Compound & Space group & Case & Method & Remark & Computed bandgap energy [eV] & expt. \\
\hline
Ag2SnPbBr6 & Cm & +2% biaxial strain in the (001) plane, other dimensions held & HSE & - & 3.62 & - \\
ordered Cd0.5Zn0.5O & P3m1 & - & HSE & - & 0.95 & - \\
In2Al2AsP3 & R3m & - & HSE & - & 1.62 & - \\
CaLuRh2 & P4/mmm & - & OFR2 & - & 0.00 & - \\
ZrVBr6 & P-31m & - & HSE06+D3(BJ) & - & 2.38 & - \\
Cd3HgSTe3 & Pm & at 3 GPa & optB86b-vdW & doubtful: the gap is so narrow that the bands may be crossed or inverted & 0.12 & - \\
AgCu2AsTe4 & I-42m & - & HISS & doubtful & 0.55 & - \\
Sc3Ni & Immm & - & HSE & - & 0.00 & - \\
Gd2S3-type Sc2O3 & Pnma & - & HSE & - & 3.99 & Sc2O3 (Ia-3): band gap 5.7 eV \\
ZnCdAl2Br8 & P1 & - & TASK & - & 4.27 & - \\
ZrPtGa & P63/mmc & - & GGA-PBEsol & - & 0.00 & - \\
Sr2Ca4TeSe2S3 & C2 & - & r²SCAN+D3(BJ) & - & 2.45 & - \\
trigonal BaSi2 & - & +2.4% uniaxial strain along [0001] & WC & - & 0.00 & unstrained BaSi2 (Pnma): band gap 1.24 eV (diffuse reflectance) \\
zinc blende BeSe & F-43m & - & HSE & - & 3.52 & band gap 4.3 eV (adamantine, 300 K) \\
IrCu2Al & F-43m & - & vdW-DF-C09 & - & 0.00 & - \\
YPO2F2 & P-4m2 & - & optB88-vdW & - & 0.00 & - \\